Relaxed structures from a DFT study of interstitial Mn in RuSi (P213)

They can include metastable forms and reference structures, such as a clean host or a free molecule. Learned potentials proposed many of the starting structures, and made any amorphous part.

A periodic cell (MnRu36Si36, charge +3), relaxed in r2SCAN:
73
Lattice="0 -4.7051 -9.4102 -9.4102 0 4.7051 -4.7051 9.4102 0" pbc="T T T"
Ru -5.246 2.926 -7.644
Si -2.805 -2.771 -7.485
Si -5.08 -4.347 -6.687
Si -5.113 0.441 -6.7
Si -5.141 5.102 -6.656
Ru -2.911 -0.552 -6.507
Ru -7.582 -0.541 -6.495
Ru -7.595 4.163 -6.517
Si -9.291 -1.926 -5.379
Ru -6.428 -2.966 -5.326
Ru -1.792 -2.904 -5.281
Ru -11.18 1.792 -5.257
Ru -6.457 1.883 -5.307
Si -4.258 -1.954 -5.136
Si -8.981 2.802 -5.127
Si -4.26 2.79 -5.099
Si -6.35 -0.159 -4.368
Si -11.362 -0.398 -4.287
Si -1.915 -0.43 -4.306
Si -11.319 4.275 -4.313
Si -6.62 4.304 -4.295
Ru -8.859 -4.129 -4.185
Ru -4.109 0.55 -4.169
Ru -8.833 5.253 -4.151
Ru -8.832 0.601 -4.143
Ru -4.149 5.258 -4.146
Mn -7.755 -1.647 -3.989
Ru -10.018 -1.794 -2.922
Ru -5.271 -1.827 -2.886
Ru -9.966 2.921 -2.909
Ru -5.251 2.896 -2.903
Ru -5.266 7.597 -2.913
Si -12.16 1.92 -2.788
Si -7.47 1.959 -2.768
Si -2.79 1.951 -2.793
Si -7.48 6.631 -2.764
Si -7.465 -3.049 -2.475
Si -9.829 0.418 -1.929
Si -5.097 0.402 -1.924
Si -9.767 5.116 -1.909
Si -5.111 5.108 -1.939
Ru -2.914 -0.582 -1.808
Ru -12.299 4.109 -1.798
Ru -7.589 4.142 -1.788
Ru -2.895 4.155 -1.801
Ru -7.618 -0.595 -1.746
Ru -1.883 1.747 -0.603
Ru -11.192 1.784 -0.571
Ru -6.512 1.763 -0.571
Ru -6.491 6.489 -0.562
Ru -11.152 6.448 -0.468
Si -9.01 -1.935 -0.385
Si -8.979 2.754 -0.433
Si -4.307 2.76 -0.44
Si -8.956 7.45 -0.41
Si -4.291 7.486 -0.436
Si -6.628 -0.428 0.448
Si -11.365 4.256 0.437
Si -6.622 4.291 0.42
Si -6.65 8.964 0.393
Ru -4.153 0.535 0.542
Ru -4.134 5.273 0.537
Ru -8.85 0.556 0.569
Ru -8.816 5.248 0.573
Ru -9.966 2.889 1.76
Ru -5.248 2.899 1.769
Ru -9.949 7.587 1.803
Si -7.448 1.922 1.91
Si -7.448 6.657 1.899
Si -12.175 6.627 1.95
Si -9.82 5.14 2.741
Si -9.833 0.369 2.768
Ru -12.296 8.843 2.9

A periodic cell (MnRu36Si36, charge +3, atomic moments summing to 2 μB), relaxed in r2SCAN with forces of up to 0.14 eV/Å left:
73
Lattice="0 -4.7051 -9.4102 -9.4102 0 4.7051 -4.7051 9.4102 0" pbc="T T T"
Ru -5.266 2.913 -7.628
Si -2.782 -2.75 -7.482
Si -5.086 -4.273 -6.686
Si -5.106 0.426 -6.659
Si -5.139 5.114 -6.655
Ru -7.581 -0.58 -6.498
Ru -2.895 -0.526 -6.513
Ru -7.599 4.171 -6.485
Ru -6.47 -2.938 -5.305
Ru -1.786 -2.887 -5.289
Ru -11.2 1.753 -5.298
Ru -6.501 1.791 -5.277
Si -9.015 -1.928 -5.16
Si -4.26 -1.9 -5.147
Si -8.956 2.74 -5.144
Si -4.331 2.734 -5.089
Si -11.306 4.014 -4.627
Si -11.364 -0.428 -4.315
Si -6.614 -0.385 -4.312
Si -1.927 -0.393 -4.306
Si -6.594 4.302 -4.299
Ru -8.812 -4.157 -4.201
Ru -8.844 0.559 -4.165
Ru -4.134 0.554 -4.154
Ru -4.162 5.267 -4.154
Ru -8.794 5.287 -4.132
Mn -11.062 5.4 -3.073
Ru -10 -1.782 -2.922
Ru -5.276 -1.763 -2.926
Ru -9.929 2.921 -2.917
Ru -5.258 2.891 -2.903
Ru -5.281 7.619 -2.924
Si -7.734 -2.451 -2.787
Si -12.188 1.944 -2.769
Si -7.469 1.932 -2.766
Si -2.764 1.944 -2.779
Si -7.445 6.668 -2.785
Si -9.856 0.462 -1.96
Si -5.107 0.446 -1.937
Si -5.101 5.121 -1.941
Ru -2.918 -0.552 -1.807
Ru -7.642 -0.455 -1.764
Ru -7.515 4.12 -1.758
Ru -2.903 4.147 -1.812
Ru -12.397 4.091 -1.728
Si -9.513 5.149 -1.676
Ru -11.2 1.809 -0.562
Ru -1.784 1.795 -0.575
Ru -11.216 6.534 -0.568
Ru -6.494 6.506 -0.565
Ru -6.483 1.791 -0.542
Si -8.999 -1.905 -0.392
Si -8.974 2.751 -0.418
Si -4.279 2.769 -0.427
Si -8.978 7.504 -0.392
Si -4.316 7.485 -0.442
Si -6.634 -0.41 0.427
Si -11.365 4.287 0.428
Si -6.595 4.309 0.446
Si -6.619 9.002 0.393
Ru -4.116 0.566 0.549
Ru -4.13 5.28 0.538
Ru -8.864 0.572 0.55
Ru -8.819 5.264 0.592
Ru -9.963 2.917 1.78
Ru -5.234 2.912 1.789
Ru -9.944 7.61 1.785
Si -7.457 1.943 1.896
Si -12.161 6.621 1.876
Si -7.457 6.676 1.934
Si -9.859 0.406 2.75
Si -9.797 5.09 2.775
Ru -12.343 8.827 2.796

A periodic cell (MnRu36Si36, charge +1), relaxed in r2SCAN with forces of up to 0.11 eV/Å left:
73
Lattice="0 -4.7051 -9.4102 -9.4102 0 4.7051 -4.7051 9.4102 0" pbc="T T T"
Ru -5.274 2.912 -7.627
Si -2.781 -2.742 -7.479
Si -5.086 -4.274 -6.68
Si -5.104 0.423 -6.654
Si -5.151 5.118 -6.654
Ru -7.574 -0.576 -6.504
Ru -2.891 -0.514 -6.521
Ru -7.594 4.177 -6.487
Ru -6.479 -2.929 -5.301
Ru -1.794 -2.887 -5.287
Ru -11.199 1.756 -5.296
Ru -6.501 1.796 -5.281
Si -9.009 -1.934 -5.163
Si -8.948 2.731 -5.15
Si -4.263 -1.901 -5.149
Si -4.331 2.731 -5.074
Si -11.272 4.034 -4.643
Si -11.361 -0.426 -4.31
Si -6.611 -0.384 -4.317
Si -1.935 -0.377 -4.306
Si -6.593 4.305 -4.297
Ru -8.842 -4.163 -4.199
Ru -8.836 0.549 -4.168
Ru -4.155 0.552 -4.147
Ru -8.799 5.277 -4.141
Ru -4.175 5.263 -4.138
Mn -11.076 5.327 -3.042
Ru -9.99 -1.79 -2.927
Ru -5.29 -1.78 -2.94
Ru -9.897 2.89 -2.933
Ru -5.268 2.884 -2.896
Ru -5.292 7.626 -2.933
Si -7.707 -2.473 -2.812
Si -7.478 1.935 -2.759
Si -2.768 1.941 -2.785
Si -12.181 1.966 -2.767
Si -7.455 6.675 -2.789
Si -9.85 0.465 -1.966
Si -5.115 0.43 -1.937
Si -5.103 5.118 -1.932
Ru -7.641 -0.472 -1.767
Ru -2.919 -0.545 -1.802
Ru -7.509 4.125 -1.751
Ru -2.9 4.148 -1.811
Ru -12.414 4.119 -1.715
Si -9.496 5.185 -1.694
Ru -11.187 1.826 -0.562
Ru -1.788 1.804 -0.577
Ru -6.495 6.515 -0.567
Ru -6.481 1.783 -0.542
Ru -11.214 6.541 -0.547
Si -8.998 -1.915 -0.394
Si -8.974 2.754 -0.425
Si -4.282 2.769 -0.429
Si -8.979 7.505 -0.391
Si -4.315 7.492 -0.439
Si -6.641 -0.42 0.424
Si -11.362 4.297 0.433
Si -6.591 4.317 0.447
Si -6.616 9.01 0.392
Ru -4.13 5.287 0.537
Ru -8.869 0.577 0.551
Ru -4.114 0.57 0.551
Ru -8.822 5.257 0.587
Ru -9.964 2.913 1.783
Ru -5.236 2.91 1.789
Ru -9.931 7.611 1.791
Si -7.456 1.938 1.897
Si -12.155 6.622 1.871
Si -7.463 6.676 1.929
Si -9.852 0.401 2.758
Si -9.797 5.091 2.776
Ru -12.344 8.823 2.795

A periodic cell (MnRu36Si36, charge +1, atomic moments summing to 2 μB), relaxed in r2SCAN with forces of up to 0.16 eV/Å left:
73
Lattice="0 -4.7051 -9.4102 -9.4102 0 4.7051 -4.7051 9.4102 0" pbc="T T T"
Ru -5.272 2.911 -7.627
Si -2.78 -2.746 -7.483
Si -5.083 -4.275 -6.685
Si -5.105 0.421 -6.658
Si -5.138 5.116 -6.654
Ru -7.578 -0.576 -6.5
Ru -2.891 -0.521 -6.514
Ru -7.595 4.17 -6.486
Ru -6.469 -2.942 -5.312
Ru -1.791 -2.887 -5.293
Ru -11.209 1.762 -5.302
Ru -6.5 1.79 -5.28
Si -9.009 -1.933 -5.158
Si -4.263 -1.907 -5.154
Si -8.958 2.734 -5.151
Si -4.332 2.732 -5.082
Si -11.279 4.045 -4.635
Si -11.357 -0.421 -4.314
Si -6.616 -0.385 -4.311
Si -1.93 -0.386 -4.306
Si -6.597 4.305 -4.292
Ru -8.832 -4.156 -4.2
Ru -8.841 0.555 -4.181
Ru -4.143 0.555 -4.155
Ru -8.803 5.273 -4.14
Ru -4.192 5.257 -4.142
Ru -5.269 -1.776 -2.954
Mn -11.068 5.369 -3.027
Ru -9.995 -1.782 -2.92
Ru -9.918 2.901 -2.926
Ru -5.264 2.876 -2.903
Ru -5.291 7.624 -2.935
Si -7.711 -2.454 -2.789
Si -7.478 1.928 -2.757
Si -2.765 1.943 -2.784
Si -12.179 1.953 -2.773
Si -7.452 6.672 -2.792
Si -9.851 0.474 -1.965
Si -5.12 0.429 -1.945
Si -5.106 5.112 -1.936
Ru -2.92 -0.55 -1.805
Ru -7.648 -0.444 -1.769
Ru -7.511 4.117 -1.758
Ru -2.905 4.15 -1.81
Ru -12.406 4.092 -1.725
Si -9.493 5.183 -1.676
Ru -11.2 1.817 -0.557
Ru -1.787 1.8 -0.578
Ru -6.489 6.511 -0.572
Ru -6.474 1.788 -0.535
Ru -11.216 6.528 -0.526
Si -8.988 -1.914 -0.394
Si -8.979 2.76 -0.416
Si -4.275 2.766 -0.427
Si -8.984 7.498 -0.396
Si -4.312 7.489 -0.439
Si -6.649 -0.418 0.425
Si -11.377 4.294 0.434
Si -6.587 4.311 0.442
Si -6.616 9.005 0.389
Ru -4.128 5.282 0.539
Ru -8.87 0.583 0.558
Ru -4.114 0.563 0.551
Ru -8.807 5.255 0.591
Ru -9.968 2.926 1.784
Ru -5.232 2.909 1.788
Ru -9.934 7.617 1.791
Si -7.454 1.941 1.897
Si -12.158 6.621 1.86
Si -7.459 6.674 1.93
Si -9.851 0.405 2.757
Si -9.793 5.098 2.778
Ru -12.348 8.823 2.798

A periodic cell (MnRu36Si36, charge +1, atomic moments summing to 4 μB), relaxed in r2SCAN with forces of up to 0.24 eV/Å left:
73
Lattice="0 -4.7051 -9.4102 -9.4102 0 4.7051 -4.7051 9.4102 0" pbc="T T T"
Ru -5.27 2.901 -7.627
Si -2.774 -2.745 -7.482
Si -5.072 -4.272 -6.691
Si -5.109 0.423 -6.659
Si -5.144 5.11 -6.656
Ru -7.578 -0.574 -6.499
Ru -2.897 -0.52 -6.515
Ru -7.59 4.162 -6.494
Ru -6.453 -2.945 -5.307
Ru -1.781 -2.883 -5.291
Ru -11.2 1.754 -5.315
Ru -6.505 1.789 -5.277
Si -9 -1.938 -5.154
Si -4.259 -1.901 -5.149
Si -4.342 2.726 -5.075
Si -8.957 2.751 -5.138
Si -11.259 4.026 -4.669
Si -11.357 -0.42 -4.316
Si -6.618 -0.385 -4.308
Si -1.933 -0.397 -4.306
Si -6.604 4.312 -4.293
Ru -8.807 -4.169 -4.189
Ru -8.845 0.562 -4.18
Ru -8.796 5.307 -4.153
Ru -4.141 0.552 -4.149
Ru -4.182 5.254 -4.143
Mn -11.099 5.362 -3.04
Ru -9.991 -1.775 -2.926
Ru -5.27 -1.765 -2.939
Ru -9.951 2.897 -2.919
Ru -5.266 2.883 -2.9
Ru -5.287 7.626 -2.929
Si -7.722 -2.43 -2.785
Si -12.185 1.94 -2.763
Si -7.483 1.931 -2.757
Si -2.759 1.94 -2.776
Si -7.449 6.673 -2.791
Si -9.862 0.477 -1.964
Si -5.115 0.435 -1.938
Si -5.108 5.116 -1.934
Ru -2.914 -0.544 -1.802
Ru -7.652 -0.434 -1.762
Ru -7.499 4.12 -1.754
Ru -2.905 4.149 -1.808
Ru -12.42 4.067 -1.701
Si -9.488 5.179 -1.692
Ru -1.779 1.797 -0.569
Ru -6.49 6.517 -0.572
Ru -11.212 1.802 -0.536
Ru -6.479 1.788 -0.534
Ru -11.237 6.523 -0.542
Si -8.991 -1.912 -0.393
Si -8.984 2.759 -0.426
Si -4.279 2.765 -0.428
Si -8.988 7.499 -0.404
Si -4.308 7.49 -0.438
Si -6.645 -0.416 0.423
Si -11.372 4.289 0.433
Si -6.587 4.315 0.443
Si -6.611 8.999 0.391
Ru -4.105 0.565 0.547
Ru -4.127 5.281 0.533
Ru -8.867 0.582 0.559
Ru -8.808 5.261 0.58
Ru -9.962 2.925 1.784
Ru -5.235 2.909 1.784
Ru -9.938 7.614 1.781
Si -7.454 1.945 1.902
Si -12.162 6.621 1.863
Si -7.46 6.672 1.93
Si -9.853 0.408 2.756
Si -9.786 5.095 2.772
Ru -12.348 8.825 2.782

A periodic cell (MnRu36Si36, charge -1, atomic moments summing to 2 μB), relaxed in r2SCAN:
73
Lattice="0 -4.7051 -9.4102 -9.4102 0 4.7051 -4.7051 9.4102 0" pbc="T T T"
Ru -5.285 2.898 -7.625
Si -2.775 -2.735 -7.486
Si -5.082 -4.273 -6.681
Si -5.103 0.424 -6.656
Si -5.167 5.113 -6.658
Ru -7.569 -0.578 -6.505
Ru -2.886 -0.51 -6.519
Ru -7.59 4.171 -6.483
Ru -6.465 -2.925 -5.302
Ru -1.792 -2.878 -5.292
Ru -11.205 1.773 -5.312
Ru -6.502 1.793 -5.281
Si -8.996 -1.942 -5.158
Si -4.262 -1.907 -5.158
Si -8.955 2.731 -5.158
Si -4.338 2.728 -5.066
Si -11.254 4.061 -4.654
Si -11.354 -0.408 -4.313
Si -6.614 -0.388 -4.312
Si -1.936 -0.376 -4.308
Si -6.599 4.311 -4.287
Ru -8.859 -4.167 -4.182
Ru -8.837 0.549 -4.197
Ru -4.157 0.551 -4.149
Ru -4.207 5.247 -4.12
Ru -8.809 5.267 -4.141
Ru -5.274 -1.791 -2.962
Mn -11.086 5.303 -2.996
Ru -9.987 -1.777 -2.93
Ru -9.885 2.878 -2.93
Ru -5.275 2.868 -2.895
Ru -5.295 7.634 -2.94
Si -7.695 -2.465 -2.801
Si -7.49 1.924 -2.751
Si -2.762 1.936 -2.788
Si -12.173 1.97 -2.769
Si -7.455 6.677 -2.799
Si -9.85 0.487 -1.977
Si -5.128 0.415 -1.946
Si -5.107 5.106 -1.917
Ru -2.92 -0.542 -1.806
Ru -7.654 -0.442 -1.767
Ru -2.902 4.142 -1.805
Ru -12.446 4.105 -1.712
Ru -7.494 4.124 -1.743
Si -9.471 5.21 -1.688
Ru -1.783 1.802 -0.577
Ru -6.486 6.526 -0.575
Ru -11.198 1.831 -0.548
Ru -6.473 1.78 -0.534
Ru -11.239 6.52 -0.516
Si -8.982 -1.924 -0.397
Si -8.981 2.762 -0.429
Si -4.276 2.761 -0.429
Si -8.99 7.493 -0.408
Si -4.306 7.504 -0.437
Si -6.657 -0.43 0.424
Si -11.384 4.292 0.436
Si -6.611 9.005 0.386
Si -6.579 4.322 0.45
Ru -4.131 5.293 0.538
Ru -8.872 0.59 0.559
Ru -4.106 0.565 0.553
Ru -8.801 5.25 0.583
Ru -9.966 2.925 1.784
Ru -5.228 2.905 1.784
Ru -9.922 7.617 1.778
Si -7.448 1.938 1.901
Si -12.155 6.624 1.853
Si -7.469 6.673 1.93
Si -9.843 0.405 2.764
Si -9.786 5.1 2.776
Ru -12.343 8.823 2.783

A periodic cell (MnRu36Si36, charge -1, atomic moments summing to 4.1 μB), relaxed in r2SCAN with forces of up to 0.14 eV/Å left:
73
Lattice="0 -4.7051 -9.4102 -9.4102 0 4.7051 -4.7051 9.4102 0" pbc="T T T"
Ru -5.271 2.884 -7.616
Si -2.773 -2.74 -7.488
Si -5.074 -4.271 -6.683
Si -5.112 0.423 -6.661
Si -5.148 5.105 -6.659
Ru -7.577 -0.574 -6.506
Ru -2.9 -0.52 -6.515
Ru -7.584 4.164 -6.489
Ru -6.455 -2.932 -5.305
Ru -1.78 -2.882 -5.298
Ru -11.21 1.773 -5.322
Ru -6.504 1.785 -5.268
Si -9.002 -1.936 -5.158
Si -4.259 -1.912 -5.148
Si -4.338 2.717 -5.078
Si -8.965 2.757 -5.131
Si -11.266 4.053 -4.652
Si -11.355 -0.408 -4.323
Si -6.626 -0.39 -4.306
Si -1.936 -0.4 -4.309
Si -6.598 4.311 -4.289
Ru -8.867 -4.161 -4.196
Ru -8.849 0.565 -4.188
Ru -4.146 0.543 -4.148
Ru -8.792 5.288 -4.149
Ru -4.199 5.254 -4.133
Mn -11.099 5.348 -3.014
Ru -9.994 -1.767 -2.932
Ru -5.266 -1.774 -2.941
Ru -9.939 2.879 -2.9
Ru -5.265 2.869 -2.901
Ru -5.292 7.627 -2.94
Si -7.711 -2.448 -2.806
Si -12.185 1.949 -2.764
Si -2.761 1.94 -2.785
Si -7.447 6.668 -2.79
Si -7.49 1.93 -2.749
Si -9.858 0.483 -1.966
Si -5.118 0.426 -1.938
Si -5.11 5.108 -1.925
Ru -2.915 -0.547 -1.804
Ru -7.654 -0.436 -1.771
Ru -2.908 4.144 -1.813
Ru -12.416 4.084 -1.705
Ru -7.481 4.12 -1.746
Si -9.473 5.192 -1.702
Ru -1.789 1.805 -0.58
Ru -6.477 6.53 -0.57
Ru -11.219 1.802 -0.535
Ru -6.471 1.777 -0.532
Ru -11.232 6.523 -0.525
Si -8.98 -1.917 -0.399
Si -8.991 2.764 -0.437
Si -4.274 2.759 -0.431
Si -8.986 7.495 -0.405
Si -4.303 7.508 -0.43
Si -6.657 -0.426 0.424
Si -11.379 4.297 0.439
Si -6.58 4.323 0.448
Si -6.6 9.002 0.392
Ru -4.13 5.285 0.533
Ru -8.873 0.591 0.558
Ru -4.102 0.559 0.552
Ru -8.802 5.257 0.578
Ru -9.967 2.929 1.779
Ru -5.226 2.907 1.779
Si -12.155 6.625 1.849
Ru -9.924 7.621 1.779
Si -7.447 1.939 1.903
Si -7.461 6.667 1.935
Si -9.844 0.405 2.762
Si -9.785 5.106 2.772
Ru -12.342 8.82 2.777

A periodic cell (MnRu36Si36, atomic moments summing to 1 μB), relaxed in r2SCAN with forces of up to 0.10 eV/Å left:
73
Lattice="0 -4.7051 -9.4102 -9.4102 0 4.7051 -4.7051 9.4102 0" pbc="T T T"
Ru -5.279 2.911 -7.628
Si -2.777 -2.742 -7.482
Si -5.085 -4.275 -6.682
Si -5.103 0.421 -6.653
Si -5.15 5.117 -6.655
Ru -7.574 -0.572 -6.504
Ru -2.885 -0.515 -6.519
Ru -7.593 4.174 -6.484
Ru -6.476 -2.932 -5.308
Ru -1.792 -2.882 -5.292
Ru -11.205 1.765 -5.307
Ru -6.502 1.794 -5.281
Si -9.003 -1.935 -5.158
Si -4.264 -1.904 -5.159
Si -8.954 2.73 -5.155
Si -4.335 2.732 -5.071
Si -11.263 4.05 -4.643
Si -11.357 -0.418 -4.312
Si -6.612 -0.384 -4.312
Si -1.934 -0.378 -4.306
Si -6.601 4.31 -4.287
Ru -8.84 -4.162 -4.194
Ru -8.838 0.549 -4.187
Ru -4.152 0.555 -4.152
Ru -8.811 5.273 -4.149
Ru -4.197 5.254 -4.132
Ru -5.274 -1.786 -2.963
Mn -11.079 5.332 -3.014
Ru -9.988 -1.784 -2.922
Ru -9.902 2.884 -2.931
Ru -5.271 2.873 -2.899
Ru -5.293 7.63 -2.935
Si -7.7 -2.461 -2.794
Si -7.485 1.929 -2.755
Si -2.763 1.938 -2.786
Si -12.174 1.96 -2.769
Si -7.456 6.673 -2.796
Si -9.851 0.481 -1.971
Si -5.126 0.42 -1.946
Si -5.106 5.11 -1.927
Ru -2.922 -0.545 -1.805
Ru -7.653 -0.446 -1.768
Ru -7.501 4.121 -1.751
Ru -2.902 4.145 -1.808
Ru -12.423 4.1 -1.718
Si -9.486 5.185 -1.684
Ru -1.786 1.802 -0.577
Ru -6.489 6.52 -0.575
Ru -11.195 1.826 -0.55
Ru -6.476 1.785 -0.537
Ru -11.22 6.523 -0.522
Si -8.987 -1.918 -0.394
Si -8.976 2.761 -0.42
Si -4.278 2.765 -0.429
Si -8.983 7.493 -0.403
Si -4.31 7.494 -0.438
Si -6.65 -0.422 0.422
Si -11.376 4.292 0.436
Si -6.584 4.317 0.443
Si -6.616 9.008 0.387
Ru -4.131 5.288 0.54
Ru -8.871 0.584 0.56
Ru -4.111 0.567 0.552
Ru -8.807 5.251 0.586
Ru -9.964 2.923 1.788
Ru -5.234 2.909 1.787
Ru -9.927 7.616 1.785
Si -7.455 1.942 1.898
Si -12.154 6.62 1.858
Si -7.465 6.675 1.928
Si -9.848 0.403 2.763
Si -9.791 5.098 2.777
Ru -12.345 8.824 2.794

A periodic cell (MnRu36Si36, atomic moments summing to 3 μB), relaxed in r2SCAN with forces of up to 0.21 eV/Å left:
73
Lattice="0 -4.7051 -9.4102 -9.4102 0 4.7051 -4.7051 9.4102 0" pbc="T T T"
Ru -5.272 2.909 -7.622
Si -2.775 -2.743 -7.485
Si -5.077 -4.273 -6.683
Si -5.107 0.423 -6.656
Si -5.146 5.114 -6.655
Ru -7.575 -0.573 -6.5
Ru -2.894 -0.519 -6.519
Ru -7.591 4.169 -6.481
Ru -6.474 -2.942 -5.312
Ru -1.785 -2.878 -5.294
Ru -11.213 1.766 -5.319
Ru -6.504 1.79 -5.279
Si -9.005 -1.935 -5.159
Si -4.263 -1.908 -5.153
Si -8.963 2.742 -5.145
Si -4.336 2.727 -5.077
Si -11.266 4.042 -4.643
Si -11.355 -0.414 -4.318
Si -6.617 -0.385 -4.308
Si -1.933 -0.392 -4.309
Si -6.6 4.311 -4.287
Ru -8.833 -4.164 -4.202
Ru -4.142 0.549 -4.153
Ru -8.839 0.56 -4.187
Ru -8.801 5.284 -4.146
Ru -4.197 5.253 -4.136
Mn -11.07 5.355 -3.025
Ru -9.99 -1.778 -2.928
Ru -5.271 -1.775 -2.95
Ru -9.933 2.888 -2.914
Ru -5.27 2.87 -2.904
Ru -5.29 7.627 -2.935
Si -7.706 -2.456 -2.79
Si -2.763 1.939 -2.782
Si -12.181 1.951 -2.77
Si -7.449 6.669 -2.792
Si -7.488 1.93 -2.749
Si -9.855 0.477 -1.97
Si -5.121 0.427 -1.941
Si -5.109 5.108 -1.928
Ru -2.92 -0.547 -1.806
Ru -7.653 -0.44 -1.766
Ru -2.906 4.144 -1.81
Ru -12.413 4.088 -1.717
Ru -7.488 4.121 -1.746
Si -9.48 5.18 -1.682
Ru -1.784 1.798 -0.575
Ru -6.482 6.529 -0.57
Ru -11.207 1.811 -0.547
Ru -6.474 1.784 -0.531
Ru -11.226 6.521 -0.529
Si -8.982 -1.918 -0.396
Si -8.982 2.762 -0.429
Si -4.277 2.762 -0.428
Si -8.986 7.495 -0.401
Si -4.306 7.495 -0.435
Si -6.653 -0.42 0.424
Si -11.379 4.293 0.435
Si -6.581 4.321 0.445
Si -6.613 9.002 0.388
Ru -4.13 5.283 0.538
Ru -8.874 0.585 0.557
Ru -4.107 0.563 0.551
Ru -8.8 5.256 0.586
Ru -9.967 2.926 1.78
Ru -5.234 2.908 1.789
Ru -9.937 7.619 1.784
Si -7.458 1.944 1.896
Si -12.159 6.623 1.853
Si -7.463 6.676 1.931
Si -9.852 0.407 2.754
Si -9.789 5.1 2.776
Ru -12.347 8.829 2.794

A periodic cell (MnRu36Si36, atomic moments summing to 5.1 μB), relaxed in r2SCAN with forces of up to 0.22 eV/Å left:
73
Lattice="0 -4.7051 -9.4102 -9.4102 0 4.7051 -4.7051 9.4102 0" pbc="T T T"
Ru -5.271 2.887 -7.62
Si -2.774 -2.743 -7.487
Si -5.072 -4.27 -6.691
Si -5.113 0.423 -6.663
Si -5.15 5.103 -6.655
Ru -7.577 -0.572 -6.503
Ru -2.9 -0.521 -6.514
Ru -7.587 4.163 -6.491
Ru -6.448 -2.934 -5.305
Ru -1.78 -2.882 -5.295
Ru -11.201 1.766 -5.325
Ru -6.505 1.786 -5.268
Si -8.996 -1.939 -5.154
Si -4.259 -1.907 -5.145
Si -4.343 2.718 -5.074
Si -8.96 2.759 -5.129
Si -11.254 4.034 -4.673
Si -11.356 -0.41 -4.323
Si -6.622 -0.387 -4.307
Si -1.936 -0.404 -4.307
Si -6.602 4.31 -4.292
Ru -8.829 -4.17 -4.177
Ru -8.85 0.568 -4.184
Ru -4.141 0.548 -4.147
Ru -8.788 5.293 -4.149
Ru -4.186 5.255 -4.138
Mn -11.116 5.36 -3.033
Ru -9.995 -1.767 -2.931
Ru -5.268 -1.765 -2.936
Ru -9.954 2.897 -2.901
Ru -5.264 2.881 -2.899
Ru -5.289 7.623 -2.933
Si -7.723 -2.417 -2.793
Si -12.189 1.939 -2.759
Si -7.483 1.931 -2.757
Si -2.755 1.936 -2.777
Si -7.447 6.668 -2.789
Si -9.865 0.484 -1.967
Si -5.112 0.431 -1.936
Si -5.106 5.113 -1.927
Ru -2.911 -0.546 -1.803
Ru -7.659 -0.42 -1.764
Ru -2.905 4.141 -1.811
Ru -12.425 4.067 -1.694
Ru -7.489 4.12 -1.75
Si -9.484 5.181 -1.702
Ru -1.779 1.798 -0.57
Ru -6.483 6.524 -0.57
Ru -11.218 1.797 -0.532
Ru -6.474 1.784 -0.537
Ru -11.25 6.515 -0.538
Si -8.984 -1.912 -0.396
Si -8.988 2.761 -0.432
Si -4.276 2.762 -0.43
Si -8.992 7.494 -0.413
Si -4.304 7.503 -0.434
Si -6.649 -0.419 0.421
Si -11.372 4.288 0.437
Si -6.583 4.32 0.447
Si -6.606 8.998 0.394
Ru -4.102 0.561 0.547
Ru -4.129 5.285 0.53
Ru -8.867 0.587 0.563
Ru -8.803 5.26 0.573
Ru -9.961 2.925 1.781
Ru -5.228 2.907 1.779
Ru -9.932 7.616 1.771
Si -7.448 1.944 1.905
Si -12.16 6.622 1.859
Si -7.463 6.668 1.935
Si -9.85 0.406 2.761
Si -9.783 5.1 2.768
Ru -12.343 8.823 2.772

A periodic cell (MnRu36Si36, charge +2, atomic moments summing to 1 μB), relaxed in r2SCAN with forces of up to 0.22 eV/Å left:
73
Lattice="0 -4.7051 -9.4102 -9.4102 0 4.7051 -4.7051 9.4102 0" pbc="T T T"
Ru -5.247 2.921 -7.644
Si -2.81 -2.771 -7.485
Si -5.078 -4.344 -6.684
Si -5.114 0.432 -6.698
Si -5.137 5.1 -6.654
Ru -2.911 -0.554 -6.501
Ru -7.58 -0.532 -6.502
Ru -7.588 4.165 -6.522
Si -9.287 -1.933 -5.384
Ru -6.413 -2.981 -5.342
Ru -1.789 -2.901 -5.281
Ru -11.18 1.791 -5.252
Ru -6.454 1.881 -5.306
Si -4.259 -1.96 -5.126
Si -8.98 2.807 -5.124
Si -4.263 2.793 -5.099
Si -6.351 -0.161 -4.367
Si -11.362 -0.398 -4.286
Si -1.913 -0.426 -4.305
Si -11.327 4.275 -4.32
Si -6.617 4.304 -4.3
Ru -8.866 -4.138 -4.183
Ru -4.109 0.557 -4.169
Ru -8.827 0.608 -4.143
Ru -8.822 5.25 -4.149
Ru -4.149 5.259 -4.14
Mn -7.773 -1.636 -3.978
Ru -10.022 -1.801 -2.925
Ru -5.268 -1.824 -2.882
Ru -9.971 2.916 -2.907
Ru -5.252 2.9 -2.9
Ru -5.267 7.596 -2.912
Si -12.163 1.922 -2.782
Si -7.47 1.962 -2.768
Si -2.793 1.953 -2.794
Si -7.48 6.631 -2.764
Si -7.46 -3.045 -2.477
Si -9.832 0.418 -1.929
Si -5.097 0.4 -1.926
Si -9.772 5.113 -1.918
Si -5.111 5.109 -1.937
Ru -2.912 -0.585 -1.807
Ru -12.302 4.113 -1.796
Ru -7.588 4.142 -1.79
Ru -2.897 4.157 -1.799
Ru -7.618 -0.593 -1.741
Ru -1.883 1.748 -0.606
Ru -11.196 1.788 -0.566
Ru -6.513 1.761 -0.57
Ru -6.488 6.486 -0.564
Ru -11.153 6.449 -0.469
Si -9.01 -1.934 -0.384
Si -8.982 2.757 -0.436
Si -4.306 2.755 -0.44
Si -8.96 7.449 -0.409
Si -4.291 7.486 -0.433
Si -11.367 4.261 0.437
Si -6.626 4.29 0.421
Si -6.646 8.967 0.392
Si -6.628 -0.429 0.453
Ru -4.153 0.53 0.537
Ru -4.133 5.274 0.54
Ru -8.85 0.561 0.561
Ru -8.819 5.248 0.57
Ru -9.968 2.888 1.757
Ru -5.247 2.9 1.758
Ru -9.941 7.582 1.804
Si -7.444 1.931 1.909
Si -7.449 6.657 1.902
Si -12.167 6.628 1.952
Si -9.821 5.136 2.743
Si -9.828 0.369 2.767
Ru -12.302 8.836 2.895
